DFT (PBE) gives the (110) surface of C [Fd-3m] (H-terminated 6.3 Å slab) a VBM depth below vacuum of 3.31 eV.
PBE+D3(BJ) predicts that a sheet of SnZrN2Cl2 [C2/m] (2 layers thick) has a VBM depth below vacuum of 7.05 eV.
HSEsol gives the (11-20) surface of AlIn2P2As [P3m1] (film 4.2 angstroms in thickness) a VBM depth below vacuum of 6.00 eV.
PW91 gives the (110) surface of zinc-blende CdS [F-43m] (12.6 Å film) a VBM depth below vacuum of 6.10 eV. Experimentally, CdS (phase not stated) has an ionisation energy of 6.7 eV (single crystal, (110) face, 1x1 surface).
HSEsol gives the (11-20) surface of BeNaAs [P63/mmc] (film 9.6 angstroms in thickness) a VBM depth below vacuum of 5.04 eV.
DFT (PBE) predicts that the (001) surface of HfO2 [Pbca] (film 15.2 angstroms in thickness) has a VBM depth below vacuum of 7.23 eV.
revPBE+D3(BJ) predicts that the (110) surface of SrCaPCl [P4/mmm] (15.2 Å film) has a VBM depth below vacuum of 3.21 eV.
DFT-LDA predicts that the (11-20) surface of SnMgN2 [R3m] (film 6.7 angstroms in thickness) has a VBM depth below vacuum of 5.30 eV.
DFT-LDA gives the (001) surface of rutile TiO2 [P42/mnm] (11.7 Å film) a VBM depth below vacuum of 6.43 eV. Experimentally, it has an ionisation energy of 7.57 eV (single crystal, (001) face, UPS work function plus XPS valence-band edge).
TPSS gives the (100) surface of Ge2Si [Pmn21] (8.0 Å film, hydrogen-capped) a VBM depth below vacuum of 4.62 eV.
DFT (PBEsol) gives a (11-20) film of CdMgS2 (≈8-Å-thick layer, film plane {110} in the underlying cubic frame, outermost S exchanged for Te) a VBM depth below vacuum of 5.08 eV.
HSE06@PBE gives the (100) surface of HgCaF4 [Cmmm] (film 10.9 angstroms in thickness) a VBM depth below vacuum of 9.38 eV.